Simulation summary

| Crystal | Symmetry | Case | lab value | Functional | Result |
|---|---|---|---|---|---|
| 1T-HfS2 | - | 2D sheet, 4 layers | - | LDA | cleavage energy 0.30 J/m^2 |
| rhombohedral LaAlO3 | #167 | - | volume = 11.05 Å³/atom (diffraction) | MACE-MPA-0 (machine-learned potential) | mean atomic volume 11.2 Å^3/atom |